DFT results

Within TM, MnS2 (R-3m) is found to have a highest spin magnetic moment among all atomic sites of 2.931 μB. In the lab, MnS2 (pyrite, Pa-3) shows an ordered moment of 5 μB (for Mn).
ordered Ga0.2Al0.8N (I-4, #82) was studied in DFT-LDA (remark: doubtful: it includes the strain energy of another functional's geometry), where its heat of formation equals -1.48 eV atom⁻¹.
Within WC, γ-MoC (+1% biaxial strain in the (10-10) plane) is found to have an electronic DOS in a window of about ±0.2 eV centered on the Fermi energy of 0.217 states/eV per atom and an average Fermi velocity of 5.494 10⁵ m/s.
Within DFT (PBEsol), NiAs-type PtSn (P63/mmc, #194) is found to have a V/N of 20.0 Å3/atom. Experiment gives it a volume of 19.81 Å³/atom (diffraction).
Within hybrid DFT (HSE06), FrCs3At4 (Im-3m, #229) is found to have a longitudinal sound velocity v_l (polycrystalline) of 1.741 km/s, a transverse elastic wave velocity in the polycrystal of 0.995 km/s and a Debye temperature Θ_D from the average sound velocity of 87.15 K.
Within DFT (r2SCAN), ordered SrSe0.75S0.25 (Pm-3m, #221) is found to have a heat of formation of -2.39 eV atom⁻¹.
Within PET-OMat-S+D3(BJ) (machine-learned potential), ScBr2I (C2/m, #12) is found to have a V/N of 32.8 Å3/atom.
Within DFT-LDA, In2S3 (R-3c) is found to have a V/N of 21.5 Å3/atom. Measurements on it find a volume of 21.83 Å³/atom (diffraction).
Within DFT (r2SCAN), NiTi (P21/m) is found to have an electronic DOS in a window of about ±0.2 eV centered on the Fermi energy of 0.501 states/eV per atom and an average Fermi velocity of 2.707 10⁵ m/s.
Within PET-MAD-S 1.6 (machine-learned potential), Rb2LiAlF6 (P-3m1) (-3% biaxial strain in the (11-20) plane) is found to have a V/N of 13.9 Å3/atom.
2H-TaS2 (P63/mmc, #194) (+3% biaxial strain in the (0001) plane, other dimensions held) was studied in HSE06+D3(BJ), where its computed energy band gap equals 0.00 eV.
1T-PdSe2 (+1% uniaxial strain along [0001]) was studied in DFT (r2SCAN), where its average transverse strain equals -0.151 %.